Within HSE06@PBE, 2H-MoTe2 (+3.6% uniaxial strain along [1-100], other dimensions held) is found to have a calculated band gap of 1.03 eV. When MoTe2 (P63/mmc) is measured, the band gap is 0.85 eV (ionic gate spectroscopy).
WMoS2Te2 [P3m1] was studied in GW (G0W0 from PBE) (remark: doubtful: the k-points may have missed a band edge, or a crossing of bands), where its calculated band gap equals 0.69 eV.
intermetallic CrAu4 [I4/m] (-1% uniaxial strain along [100]) was studied in DFT (PBE), where its calculated band gap equals 0.00 eV.
Within hybrid DFT (HSE06), hexagonal perovskite CsMgCl3 (-4.5% biaxial strain in the (0001) plane, other dimensions held) is found to have a calculated band gap of 6.78 eV. Experimentally, unstrained CsMgCl3 (P63/mmc) has a band gap of 8.5 eV.
Within DFT (PBE), the scandium zinc indium oxide ScZnInO4 [R3m] is found to have a calculated band gap of 1.73 eV.
Within PBE0, the rubidium nickel telluride Rb2NiTe2 [Immm] (-1% uniaxial strain along [010]) is found to have a calculated band gap of 1.93 eV.
zincblende GaP was studied in HSE06@PBE, where its calculated band gap equals 2.26 eV. In experiments on GaP (F-43m), the band gap is 2.3 eV (p-type).
Sr2ScTaO6 [C2/c] was studied in PBE0, where its calculated band gap equals 5.80 eV.